Simulation summary

crystal; symmetry; case; method; remark; result; experimental value
gas-phase reaction RhH(PF3)4 → RhH(PF3)3 + PF3; -; -; ωB97M-V//PBE0-D3(BJ); not checked against measurements; "bond dissociation energy at 298 K (as an enthalpy) 123.6 kJ mol⁻¹; free energy change ΔG for the reaction at 298 K, 1 bar 63 kJ mol⁻¹; free energy change ΔG for the reaction at 500 K, 1 bar 19 kJ mol⁻¹; free energy change ΔG for the reaction at 700 K, 1 bar -24 kJ mol⁻¹"; -
CoI2 adsorbed on Si-terminated CoSi2(111); -; -; rev-vdW-DF2; -; "shortest adsorbate-to-substrate Co–Si bond distance 2.30 angstrom; minimum Co-Co bond length between adsorbate and surface 2.48 angstrom; shortest adsorbate-to-substrate I–Co bond distance 2.69 angstrom; shortest adsorbate-to-substrate I–Si bond distance 2.70 angstrom; d_max(Co-I) within the adsorbate 2.71 angstrom"; -
reaction Rh(cod)(Cp)* → Rh(cyclo[CCHCHCHCH])(cod)* + H* on Rh(111) precovered with 10.2 H per nm²; -; 1.57 nm² cell, cod: 1,5-cyclooctadiene; optB88-vdW//rev-vdW-DF2; "the same calculation in rev-vdW-DF2 missed its lab check on clean surfaces' barriers; the barrier may be too high, as the path starts above the reactants' lowest state; any barrier to entering the layer is left out"; ETS − E(gas-phase reactant) -0.96 eV; -
gaseous SiF(OSiH3); -; name: fluoro(siloxo)silicon; r2SCAN-D4//ωB97X-D3(BJ); not checked against measurements; "first vertical ionization energy 9.99 eV; adiabatic ionization energy 9.22 eV; electron affinity (adiabatic) 0.45 eV; negative-ion vertical detachment energy 0.74 eV"; -
an antiparallel bilayer of HfS2 on H-MoTe2 in AbA BaC stacking; -; sites lettered from the bottom, anions in capitals, strained to a common lattice; optB86b-vdW; "not checked against measurements; rough, as the gap is nearly or fully closed"; "change in electrostatic potential from the bottom vacuum to the top vacuum -294.3 mV; rigid-layer shear (C) mode frequency 12.4 cm⁻¹; interlayer breathing mode frequency in the rigid-layer approximation 28.3 cm⁻¹"; -
bare Ru(0001); -; "reaction HfCp(OMe)3 → C8H13HfO3* + H* (by C-H scission; HfCp(OMe)3 = (cyclopentadienyl)trimethoxohafnium) at a full inhibitor layer of aniline (bound by aniline → C6H6N* + ½ H2; 1.9 per nm²), less one molecule per cell,, 1.57 nm² cell, gas at 10 Pa"; transition-state theory on r2SCAN+rVV10; "not checked against measurements; with estimated vibrations"; "activation energy for reaction out of the adsorbed state from the Arrhenius equation at 250 °C 0.24 eV; log10 of the first-order pre-exponential factor for reaction of the adsorbed species in s⁻¹ at 250 °C 13.1; log10 of the rate constant from the adsorbed state in s⁻¹ at 250 °C 10.8; log kb (base 10, backward reaction, s⁻¹) at 250 °C 3.4; log10 of the reactive uptake coefficient at 250 °C 0.0"; -
defect-pyrochlore-structured CdTiO3; -; at zero stress; HSE06 on r2SCAN+rVV10 geometries; "not checked against measurements; the defect-pyrochlore cell is probably only metastable; the defect-pyrochlore cell's phonons weren't tested"; relative phase energy E − E(perovskite) 1454.6 meV per formula unit; -
germanium-I; -; Ti at a substitutional site (TiGe); DD-RSH-CAM; -; "closest titanium–germanium distance, charge state 0 2.46 angstrom; displacement of Ti from the lattice site in charge state 0 0.90 angstrom; closest titanium–germanium distance, charge state -1 2.57 angstrom; displacement of Ti from the lattice site in charge state -1 2.19 angstrom; closest titanium–germanium distance, charge state -2 2.58 angstrom; displacement of Ti from the lattice site in charge state -2 2.14 angstrom"; -
β-gallium oxide; No. 12; Ga monovacancy (VGa), charge +2, spin 3/2, on the Ga site with 4 O at a mean 1.84 Å, about C1 symmetry, nucleus: O with 1 O at 1.31 Å, 6.47 Å from the atom with the most spin; PBEsol on HSE06 geometries; "a lower, rearranged state exists; the state is in doubt; the ground state is unsure"; "isotropic ¹⁷O hyperfine constant A_iso -8.52 MHz; oxygen-17 anisotropic hyperfine constant b, defined by A∥ = a + 2b -29.2 MHz; ¹⁷O quadrupole coupling constant 14.1 MHz; net unpaired spin inside the atomic Voronoi polyhedron 0.589 electrons"; -
tetragonal molybdenum monoboride; -; -; rev-vdW-DF2; -; volume 10.3 Å3/atom; volume 10.23 Å³/atom (diffraction)
surface reaction MoO2Br2_ads → MoO2Br_ads + Br_ads on Mo(110) with 3.6 × 10¹⁴ cm⁻² of preadsorbed Br; -; in-plane cell area 1.12 nm²; rev-vdW-DF2; "this method missed its lab check on clean surfaces' barriers; the layer rearranges into a higher form than its reference, and a lower one may exist; it may split as it lands; the saddle has no imaginary mode on a rigid slab"; activation energy (Ea) relative to the adsorbed reactant state 0.35 eV; -
interstitial H in amorphous In-Ga-Zn oxide (In:Ga:Zn = 1:3:2); -; charge -1, as a hydroxyl whose O is bonded to Ga at 1.86 Å, Zn at 2.07 Å, with the next O 2.82 Å from H; r²SCAN; "a learned potential made the glass; this method's wavenumbers just missed their lab check"; "O-H stretching frequency in the harmonic approximation 3701 cm⁻¹; O-H bond length 0.969 angstrom; H Bader charge 0.59 e"; -
α-cristobalite SiO2(101) surface with 2.4 OSi(CH3)3 and 2.4 OH groups per nm²; -; "surface Si atom (bonded to O and 2 C, and to O of the adsorbate; 1.4 Å below the adsorbate-free surface's top heavy atom) beside reacted EtCOOH (turned into C4H9O2 (with CH3 from the slab, on Si)), coverage = 0.61/nm2"; PBEsol ΔSCF on r2SCAN+rVV10 geometries; "its lab check passed, but had no case like this; one of several forms of this termination; other products may be lower"; "Si 2p3/2 core-electron binding energy (CEBE) from the adsorbate-free substrate's vacuum level on a scale anchored to one measured line 106.04 eV; Si 2p3/2 binding energy shift relative to the substrate peak -1.54 eV"; -
amorphous InGaZnO4 generated with a cooling rate of 270 K/ps; -; "Zn atom (bonded to 3 O; to 4 O without the defect; 1.98 Å from the defect) at an O vacancy (charge 0; the missing O was bonded to 2 In and 2 Zn; nearest metals In at 1.4 Å, Zn at 2.0 Å, Zn at 2.0 Å, Zn at 3.3 Å and Ga at 3.3 Å)"; r²SCAN; "not checked against measurements; a learned potential made the glass; the structure isn't a minimum in HSE06; includes a lasting rearrangement of the glass; with the core hole its sign may differ"; "initial-state Zn 1s binding energy relative to the average for zinc in the defect-free film 0.38 eV; initial-state Zn 1s core-level binding energy shift relative to the same atom in the defect-free structure 0.65 eV"; -
Cl–Si(100)(2×1) with one Si–Cl bond per dimer atom; -; "Hf atom (in C4H12HfO4; bonded to 4 O, and to 2 Cl of the surface) of reacted Hf(OMe)4 (turned into C4H12Cl2HfO4 (with Cl2 from the slab, on Si)), coverage = 0.85/nm2"; PBEsol ΔSCF on r2SCAN+rVV10 geometries; "not checked against measurements; other products may be lower; less sure for a transition metal in a compound"; core-level Hf 4f7/2 binding-energy shift (relative to Hf bonded to 4 O in gaseous Hf(OMe)4) 0.23 eV; -
gas-phase ion-pair formation e⁻ + V(NEtMe) → V⁻ + NEtMe⁺ (rearranged) + e⁻; -; -; r2SCAN-D4//ωB97X-D3(BJ); not checked against measurements; 0 K thermochemical limit for the reaction 7.93 eV; -
interstitial H in a non-crystalline In-Ga-Zn mixed oxide (In:Ga:Zn = 2:2:1 by moles of metal); -; N = 168 atoms, sample 4; DD-PBE0; "a learned potential made the glass; not checked against measurements"; "level depth EC − ε(+1/-1) with each charge at its own most stable site (charge -1 limited to the hydride form) -0.22 eV; depth of the thermodynamic transition level ε(+1/-1) below the CBM, using the most stable site for each charge 0.33 eV"; -
c-boron nitride; -; pair made of an interstitial H atom and Si substituting for B (H_{i}–Si_{B}), ground-state structure at each charge state q; HSE; "the pair may not be bound; not checked against measurements"; "transition level ε(+2/0) measured from the VBM 2.45 eV; ∂(ε(+2/0) − E_VBM)/∂P -6 meV/GPa; pressure coefficient of the (+2/0) transition level relative to the conduction band, as depth below the CBM 9 meV/GPa"; -
rocksalt magnesium oxide; -; vacancy-mediated Sn diffusion on the Mg sublattice, path: the lowest for long-range travel, charge 0; r²SCAN; not checked against measurements; "ΔP_min, lowest principal value of the transition-state elastic dipole tensor less the orientational average of the ground-state one (P > 0 for expansion) -5.7 eV; intermediate principal value of the saddle-point elastic dipole tensor relative to the orientation-averaged ground state (positive = expansive) -5.5 eV; max. principal value of the migration dipole tensor, transition state minus orientational average of the ground state (> 0 for expansion) 17.5 eV"; -
splitting of Si(OSiH3)2(CH3)–OSiH3 (a cluster mimicking low-k organosilica) at the Si–O bond by NH3 under aqueous conditions; -; with 3 extra explicit water molecules and 1 M etchant, via an associative route; ωB97M-V/C-PCM//B3LYP-D4; this method missed its lab check; "relative Gibbs energy of the pre-reactive complex (25 °C, separated reactants as zero) 40.5 kJ mol⁻¹; G(TS1) − G(separated reactants) for Si–N formation at 25 °C 73.3 kJ mol⁻¹; Gibbs free energy of the intermediate (adduct) relative to the separated reactants at 25 °C 74.1 kJ mol⁻¹; Gibbs free energy of TS2 (Si–O bond cleavage) relative to the separated reactants at 25 °C 143.1 kJ mol⁻¹; relative free energy of the product complex (PC) at 25 °C, with the sum of the isolated reactants set to zero 74.6 kJ mol⁻¹"; -
amorphous ternary oxide containing indium and gallium in a mole ratio of 1 to 1; -; "H atom (no metal; nearest O at 2.08 and 2.45 Å; H at 0.760 Å) at an O vacancy holding two H (charge +1; as H2; the missing O was bonded to 1 In and 2 Ga; nearest metals Ga at 1.8 Å, In at 2.1 Å, Ga at 3.0 Å, Ga at 3.0 Å and Ga at 3.2 Å)"; LAK on r2SCAN geometries; "a learned potential made the glass; it may ionize in a larger cell; this form is never the stable one in HSE06"; l = 0 component of the spin population in the atom's PAW augmentation sphere 0.019 electrons; -
Mo3B2; No. 127; r2SCAN-relaxed structure; HSE06 + Boltzmann transport with a constant relaxation time; the same calculation in r2SCAN missed its lab check on Hall coefficients for a constant mean free path; "ordinary Hall coefficient R0 at 295 K in a weak field parallel to a (negative for electron-like carriers) -1.02 ×10⁻¹⁰ m³/C; normal Hall coefficient at 295 K in a weak magnetic field parallel to c (negative for n-type conduction) -2.36 ×10⁻¹⁰ m³/C; orientation-averaged normal Hall coefficient at 295 K (low field, negative for n-type conduction) -1.47 ×10⁻¹⁰ m³/C"; -
SiH3CH2CHCH2 on the silicon-terminated PtSi(011) surface, Miller index referred to axes b < a < c; -; -; rev-vdW-DF2; this method missed its lab check on binding energies; "harmonic Gibbs free energy of adsorption at 10 Pa and 200 °C -0.29 eV; harmonic Gibbs free energy of adsorption at 10 Pa and 300 °C 0.00 eV; harmonic Gibbs free energy of adsorption at 10 Pa and 400 °C 0.28 eV"; -
monoclinic (P21/c) Hf0.5Zr0.5O2 with La on 6.25% of the cation sites and compensating vacancies on 1.56% of the O sites; -; clamped to the polar phase's (111) plane at +2% biaxial strain, in its own lowest orientation, one quasi-random Hf15Zr15La2O63 cell; r2SCAN+rVV10; -; "mass density ρ 8.090 g/cc; effective polar-mode frequency 326 cm⁻¹"; -